First-principles data

With PBEsol, we obtain for monoclinic Ge$_{2}$Sb$_{2}$Te$_{5}$ (space group Cm) a formation energy of -0.06 eV/atom. In the lab, Ge2Sb2Te5 (layered tetradymite-like, P-3m1) shows a formation enthalpy of -96.16 kJ/mol (298 K, silver-saturated, extrapolated from 455-505 K, EMF of galvanic cells).
With PET-OMat-S (machine-learned potential), we obtain for trigonal Zn$_{3}$Se$_{2}$Te (space group P$\bar{3}$m1) a formation energy of -0.32 eV/atom.
Calculations on cubic CaCo$_{2}$Se$_{4}$ (space group Fd$\bar{3}$m) with PBEsol yield a formation energy of -0.56 eV/atom.
With LDA, we obtain for MnFe3Co2Ni2 (space group Fmmm) (remark: doubtful: it includes the strain energy of another functional's geometry) a formation energy of 0.18 eV/atom.
Calculations on orthorhombic BaEu$_{2}$Zr$_{2}$Te$_{7}$ (space group Cccm) with PBE+U yield a formation energy of -1.38 eV/atom.
Calculations on trigonal CdZn$_{3}$SeTe$_{3}$ (space group P3m1) with PBE yield a formation energy of -0.49 eV/atom.
With revPBE, we obtain for TiBiFe2O6 (space group R3) (remark: doubtful: it includes the strain energy of another functional's geometry) a formation energy of -1.55 eV/atom.
Calculations on trigonal Hg$_{3}$In$_{2}$S$_{6}$ (space group P3m1) with PET-OMat-S (machine-learned potential) (remark: doubtful: it includes the strain energy of another functional's geometry) yield a formation energy of -0.27 eV/atom.
With PBEsol, we obtain for Ba2CoVO6 (space group Pmm2) a formation energy of -2.34 eV/atom.
With PBE, we obtain for Y3Ni6Al2 (space group Im-3m) a formation energy of -0.56 eV/atom.
Calculations on hexagonal GaSe (space group P6$_{3}$/mmc) with PBE+D4 yield a formation energy of -0.38 eV/atom. Experimentally, GaSe (phase not stated) has a formation enthalpy of -38 kcal/mol (298 K).
With PW91, we obtain for NaGe (space group Fd-3m) (remark: doubtful: it includes the strain energy of another functional's geometry) a formation energy of 0.03 eV/atom.
Calculations on In5Ga3Se8 (space group C2) with PBEsol yield a formation energy of -0.40 eV/atom.
Calculations on trigonal LiAg$_{2}$ (space group P$\bar{3}$m1) with PET-OMAD-S (machine-learned potential) yield a formation energy of -0.10 eV/atom.
With PBEsol, we obtain for orthorhombic HfPtSi$_{2}$ (space group Pmn2$_{1}$) a formation energy of -0.71 eV/atom.
Calculations on monoclinic HfPtS$_{2}$Se$_{2}$ (space group P2/m) with PBE+D3(BJ) yield a formation energy of -0.89 eV/atom.
Calculations on IrAl3 (space group P-6m2) with PET-OMAD-S (machine-learned potential) yield a formation energy of -0.27 eV/atom.
With PBE, we obtain for cubic V$_{6}$RhCo$_{6}$Ga$_{16}$ (space group Fm$\bar{3}$m) a formation energy of -0.20 eV/atom.
Calculations on orthorhombic Sc$_{3}$NiC$_{4}$ (space group Immm) with LAK (remark: doubtful: it includes the strain energy of another functional's geometry) yield a formation energy of -0.48 eV/atom.
Calculations on tetragonal RuCoNi (space group I4mm) with r2SCAN (remark: doubtful: it includes the strain energy of another functional's geometry) yield a formation energy of 0.19 eV/atom.
With PBEsol, we obtain for monoclinic Sn$_{4}$S$_{5}$Se$_{2}$Te (space group Cm) a formation energy of -0.35 eV/atom.
With PET-OMAD-S (machine-learned potential), we obtain for 10H-SiC (space group P3m1) a formation energy of -0.27 eV/atom. When SiC (phase not stated) is measured, the formation enthalpy is -65.3 kJ/mol (298 K, marked uncertain).
Calculations on CoPtNi2Si4 (space group Pm) with rSCAN (remark: doubtful: it includes the strain energy of another functional's geometry) yield a formation energy of -0.49 eV/atom.
Calculations on SrSi2-type BaSi$_{2}$ with PBEsol yield a formation energy of -0.43 eV/atom. Experiment gives BaSi2 (Pnma) a formation enthalpy of -140 kJ/mol (powder, Knudsen effusion vapour pressures).